First-principles data

| Compound | Symmetry | System | Method | Remark | Result | expt. |
|---|---|---|---|---|---|---|
| tetragonal InAu₂Hf₂ | No. 136 | Tl-for-In substitution, 1 in 8 | r²SCAN | - | lattice constant a 7.557 Å; lattice parameter c 6.976 Å; ⟨d_NN⟩ (dopant site, 14-fold coordination) 3.256 Å; relative variation of the volume per atom 0.190 % | - |
| trigonal ordered Zr₀.₅Ti₀.₅N | No. 164 | (101̄0)-oriented surface, 3.6 Å film | PET-MAD-S 1.6 (machine-learned potential) | - | surface energy σ 2.87 J/m2 | - |
| KAg3CdC6N6 | P312 | neutral N vacancy, 34-atom cell | HSE06 | doubtful | calculated width of the largest electronic gap close to E_F 1.631 eV | - |
| trigonal NiPdCo₆ | No. 156 | (112̄0)-oriented surface, 5.0 Å film | HSE06 | doubtful: the run may have ended in a false, metastable or unconverged electronic or spin state | magnetic moment 1.62 μ_B/atom | - |
| tetragonal ordered MgSe₀.₂₅S₀.₂₅Te₀.₅ | No. 82 | - | PBEsol | - | E_form -1.05 eV atom⁻¹ | - |
| tetragonal ordered Ba₀.₅Ca₁.₅SrFeO₆ | No. 81 | - | MS-PBEl | - | largest atomic spin magnetic moment 2.330 μ_B | - |
| tetragonal Ni₈CoFeMn₁₀ | No. 87 | - | r²SCAN | - | density of electronic states g(E) within roughly 0.4 eV on either side of the Fermi level 0.345 states/eV per atom; spin polarization near the Fermi level 28.51 %; largest atomic spin magnetic moment 3.783 μ_B; energy of mixing ΔE_mix (reference states: Mn₅FeNi₄ and Mn₅CoNi₄, both in space group P4/m) 5.911 meV per atom | - |
| hexagonal InPdPtLa | No. 186 | - | OFR2 | - | density of electronic states g(E) within roughly 0.2 eV on either side of the Fermi level 0.530 states/eV per atom | - |
| LaBi3 | I4/mmm | (100) surface, 11.8 Å film | r²SCAN | - | density of electronic states g(E) within roughly 0.2 eV on either side of the Fermi level 0.520 states/eV per atom | - |
| cubic FeCo | No. 221 | - | PBEsol | - | mean atomic volume 10.9 Å3/atom | volume 11.66 Å³/atom (diffraction) |
| tetragonal PtRuTa₂ | No. 139 | (100)-oriented surface, 8.1 Å film | PBEsol | - | surface energy σ 3.07 J/m2 | - |
| orthorhombic NbAgRb₂S₄ | No. 70 | (010)-oriented surface, 16.9 Å film | HSE06 | - | calculated band gap E_g 2.52 eV | - |
| Sr2H3B5O11 | C2 | F substituting for O (site 6 of 6), 1 in 22 | PBEsol | doubtful: the result may have an error that comes from the set-up or the analysis | largest atomic spin magnetic moment 0.041 μ_B | - |
| orthorhombic InMgBr₃ | No. 62 | (001)-oriented surface, 15.1 Å film | PET-OMAD-S (machine-learned potential) | - | surface energy σ 0.07 J/m2 | - |
| trigonal ordered HfS₀.₇₅SeTe₀.₂₅ | No. 156 | Zr-for-Hf substitution (site 2 of 4), 6.25% Zr | r2SCAN+D3(BJ) | doubtful: the k-mesh, or the interpolation on it, may be too coarse | density of electronic states g(E) within roughly 0.4 eV on either side of the Fermi level 0.153 states/eV per atom | - |
| monoclinic Al₈CuRh₂ | No. 12 | neutral Cu-on-Rh antisite defect, 33-atom cell, from the pure elements | PET-OMAD-S (machine-learned potential) | - | E_f 2.20 eV | - |
| WNi7 | P-6m2 | Co substituting for Ni (site 3 of 3), 1 in 21 | PBEsol | - | substitution energy 0.15 eV | - |
| SnTiSSe₃ | - | neutral vacant S site (3-fold site) in a sheet, 36-atom cell | HSE12s | doubtful | work function Φ 5.45 eV | - |
| tetragonal Sn₂V | No. 140 | (100)-oriented surface, 10.0 Å film | BEEF-vdW | - | density of electronic states g(E) within roughly 0.2 eV on either side of the Fermi level 1.132 states/eV per atom | - |
| hexagonal GaSc₃ | No. 194 | - | PET-OMat-S (machine-learned potential) | - | E_form -0.33 eV atom⁻¹ | - |
| orthorhombic Al₆CuNi₄Rh | No. 38 | neutral vacant Ni site (site 4 of 4), 24-atom cell, from the pure elements | r²SCAN | - | E_f 1.24 eV | - |
| hexagonal LiO | P63/mmc | W substituting for Li (site 2 of 2), 1 in 16 | TASK | - | calculated width of the largest electronic gap close to E_F 2.922 eV; calculated ε(lowest unoccupied) − ε(highest occupied) 0.000 eV | undoped LiO (P63/mmc): optical gap 3.0 eV (powder, 295 K, UV/Vis diffuse reflectance) |
| Mg3Pt3In2 | P63/mcm | neutral B interstitial, 32-atom cell | r²SCAN | - | maximum host-atom displacement Δr_max 0.721 Å | - |
| bixbyite indium oxide | - | Ca-for-In substitution (site 1 of 2), 1 in 16 | r²SCAN | - | substitution energy -0.61 eV | - |